HSE06@PBE predicts that AgO4I (I-42m) (+2.4% biaxial strain in the (001) plane) has a calculated direct band gap of 2.450 eV.

When WSe2 (P63/mmc) is measured, the smallest direct gap is 1.69 eV (as the energy of the A exciton, extrapolated to 0 K, by reflectance contrast spectroscopy, on a flake 20 nm thick). PBE0@PBE predicts that 3R-WSe$_2$ has a calculated direct band gap of 2.744 eV.

Measurements on unstrained Ta2O5 (Amm2) find a band gap of 4.0 eV (powder, diffuse reflectance). GW (G0W0 from PBE) predicts that Ta2O5 (Cmmm) (+2% biaxial strain in the (100) plane) has a calculated direct band gap of 3.868 eV.

DFT-PBE predicts that a nanosheet of GaIn$_5$Te$_2$Se$_4$ has a calculated direct band gap of 1.152 eV.

In experiments on unstrained TiBaO3 (tetragonal, P4mm), the smallest direct gap is 3.05 eV (single crystal, 298 K, from k^2 extrapolation, optical absorption edge). GW (G0W0 from PBE) predicts that orthorhombic TiBaO$_3$ (+1% (001) biaxial strain) has a calculated direct band gap of 3.983 eV.

HSE03 predicts that a nanosheet of Sn$_3$TiS$_7$Se has a calculated direct band gap of 1.084 eV.

In the lab, La2O3 (C-form, Ia-3) shows an optical gap of 5.6 eV (film, onset of strong absorption, UV absorption edge). DFT-r2SCAN gives hexagonal La2O3 (P-3m1) a calculated direct band gap of 4.362 eV.

HSEsol gives ScGaO$_3$ (R3c) a calculated direct band gap of 5.618 eV.